compound  space group  case  functional  remark  result  observed
ReO3-type MoO3  Pm-3m, No. 221  on the lattice of ReO3  PBEsol  without LO-TO splitting  top zone-centre optical mode 560 cm⁻¹  unstrained MoO3 (alpha, orthorhombic layered, Pnma): highest zone-centre phonon = 992 cm⁻¹ (300 K, micro-Raman)
WC-type MoN  -  -  r2SCAN  -  DOS near EF (about ±0.2 eV) 0.536 states/eV per atom; average band velocity magnitude at EF 6.409 10⁵ m/s; energy per atom referenced to the P63mc structure 103.2 meV atom⁻¹  -
Cd5S3Se2  R3m, No. 160  -0.5% biaxial strain in the (11-20) plane  PBEsol  -  electron effective mass 0.08 m0  -
lead zirconium titanium oxide Pb3Zr2TiO9  Pm, No. 6  -  MACE-MPA-0 (machine-learned potential)  -  volume per atom 14.7 Å³ per atom  -